We ran sX-LDA on RbLaSnBr6 (space group P312) (+1% biaxial strain in the (11-20) plane) and found that its calculated smallest direct gap is 3.957 eV.
We ran TASK on CdI2-type HfSe$_{2}$ (-1.2% biaxial strain in the (0001) plane) and found that its calculated smallest direct gap is 2.295 eV. When unstrained HfSe2 (1T, P-3m1) is measured, the smallest direct gap is 2.02 eV (reflectivity).
When ordered In$_{0.5}$Ga$_{0.25}$Al$_{0.25}$As (space group #82) is calculated with hybrid DFT (HSE06), the calculated smallest direct gap is 1.197 eV.
We ran DFT (PBEsol) on monoclinic SnCdAg$_{2}$STe$_{3}$ (space group Cm, no. 8) (-2% uniaxial strain along [010]) (remark: doubtful: the gap is so narrow that the bands may be crossed or inverted) and found that its calculated smallest direct gap is 0.105 eV.
When hexagonal ordered Si$_{0.5}$Ge$_{0.5}$ (space group P$\bar{6}$m2, no. 187) (-0.5% biaxial strain in the (0001) plane) is calculated with hybrid DFT (HSE06), the calculated smallest direct gap is 1.258 eV, the energy relative to the unstrained cell is 0.786 meV/atom and the mean in-plane stress, positive in tension is -1.113 GPa.
We ran hybrid DFT (HSE06) on BePbS2 (space group Pmc21) and found that its calculated smallest direct gap is 2.382 eV.
When BaZrSe3 (space group Cmmm) (on the lattice of BaZrS3) is calculated with hybrid DFT (HSE06), the calculated smallest direct gap is 0.413 eV.
When monoclinic Zn$_{3}$CdSe$_{2}$STe (space group Cm, no. 8) is calculated with HSE12, the calculated smallest direct gap is 2.129 eV.
We ran DD-r2SCANH on orthorhombic ZrGeO$_{4}$ (space group Cmmm, no. 65) and found that its calculated smallest direct gap is 3.846 eV.
We ran r2SCAN+D3(BJ) on wurtzite AlN (space group P6$_{3}$mc, no. 186) (+1.12% shear strain between [0001] and [11-20]) and found that its calculated smallest direct gap is 4.956 eV. As measured, unstrained AlN (hexagonal, P63mc) has a band gap of 6.3 eV.
When trigonal ordered GaTe$_{0.75}$Se$_{0.25}$ (space group P3m1, no. 156) (at 6 GPa) is calculated with HSE06+D3(BJ), the calculated smallest direct gap is 1.172 eV.
When NaHS (space group I4/m) (+1.2% biaxial strain in the (001) plane) is calculated with hybrid DFT (HSE06), the calculated smallest direct gap is 3.898 eV.
We ran hybrid DFT (HSE06) on orthorhombic Hg$_{2}$ZnMgSeTe$_{3}$ (space group Pmm2, no. 25) and found that its calculated smallest direct gap is 0.948 eV.
We ran HISS on cubic C (space group Fd$\bar{3}$m, no. 227) and found that its calculated smallest direct gap is 7.865 eV. Experiment gives it a smallest direct gap of 7.35 eV (diamond).
When triclinic NS$_{2}$O (space group P$\bar{1}$, no. 2) is calculated with vdW-DF-cx, the calculated smallest direct gap is 2.344 eV.
We ran SCAN+rVV10 on orthorhombic Ta$_{2}$O$_{5}$ (space group Cmmm, no. 65) and found that its calculated smallest direct gap is 3.275 eV. In experiments on Ta2O5 (Amm2), the band gap is 4.0 eV (powder, diffuse reflectance).
When ε-Bi$_{2}$O$_{3}$ (space group Pccn, no. 56) (+3% biaxial strain in the (100) plane, other dimensions held) is calculated with hybrid DFT (HSE06), the calculated smallest direct gap is 3.307 eV, the energy relative to the unstrained cell is 9.427 meV/atom and the mean in-plane stress, positive in tension is 2.401 GPa. In experiments on unstrained Bi2O3 (β, tetragonal, P-421c), the band gap is 2.58 eV.
When GaAlPN (space group Pmm2) is calculated with rMGGAC, the calculated smallest direct gap is 0.451 eV.
We ran DD-r2SCANH on orthorhombic Al$_{2}$GaN$_{3}$ (space group Imm2, no. 44) (+1.5% uniaxial strain along [001], other dimensions held) and found that its calculated smallest direct gap is 5.137 eV. As measured, Al2GaN3 (alloy, P63mc) has a band gap of 4.87 eV (film, optical transmittance and reflectance).
When 2H-WTe2 (space group P63/mmc) (+2% uniaxial strain along [0001], other dimensions held) is calculated with r2SCAN+rVV10, the calculated smallest direct gap is 1.081 eV.
We ran hybrid DFT (HSE06) on rhombohedral AlGa$_{4}$P$_{3}$As$_{2}$ (space group R3m, no. 160) (-3% biaxial strain in the (10-10) plane) and found that its calculated smallest direct gap is 1.854 eV.
When Ba2Cd4P2SbAs (space group I4mm) is calculated with hybrid DFT (HSE06), the calculated smallest direct gap is 0.895 eV.
When monoclinic Hf$_{2}$GeS$_{4}$Se$_{2}$ (space group Cm, no. 8) (-1.5% uniaxial strain along [010], other dimensions held) is calculated with HSE06+D3(BJ), the calculated smallest direct gap is 1.097 eV, the energy relative to the unstrained cell is 2.351 meV/atom and the uniaxial stress, positive in tension is -2.327 GPa.
When Pb2MgSnTe4 (space group P4mm) (on the lattice of Pb2CdSnTe4) is calculated with hybrid DFT (HSE06), the calculated smallest direct gap is 0.653 eV.
When monoclinic ordered Sn$_{0.25}$Ge$_{0.75}$S (space group Pm, no. 6) (+2.4% biaxial strain in the (001) plane) is calculated with Hartree-Fock, the calculated smallest direct gap is 6.620 eV. In the lab, Sn0.25Ge0.75S (Pnma) shows a smallest direct gap of 1.43 eV (nanostructure, diffuse reflectance).
We ran DFT (PBEsol) on Sc4Se3STe2 (space group C2) (-1% biaxial strain in the (010) plane) and found that its calculated smallest direct gap is 0.854 eV.
We ran M06 on orthorhombic OsSb$_{2}$ (space group Pnnm, no. 58) and found that its calculated smallest direct gap is 2.162 eV.
When orthorhombic ordered AlAs$_{0.25}$Sb$_{0.75}$ (space group Pmm2, no. 25) (on the lattice of Ga4AsSb3) is calculated with LAK, the calculated smallest direct gap is 1.404 eV.
We ran hybrid DFT (HSE06) on monoclinic CdZnMg$_{2}$Te$_{4}$ (space group Pm, no. 6) (-1.2% biaxial strain in the (001) plane) and found that its calculated smallest direct gap is 2.415 eV.
When orthorhombic ordered Cd$_{0.5}$Zn$_{0.5}$S (space group Pmn2$_{1}$, no. 31) (on the lattice of CdZnSe2) is calculated with HSE03, the calculated smallest direct gap is 1.929 eV.
When Sc2GaN3 (space group P21/m) (on the lattice of Sc2InN3) is calculated with hybrid DFT (HSE06), the calculated smallest direct gap is 2.002 eV.
We ran M06-2X on triclinic CuSc$_{3}$O$_{6}$ (space group P$\bar{1}$, no. 2) and found that its calculated smallest direct gap is 5.723 eV.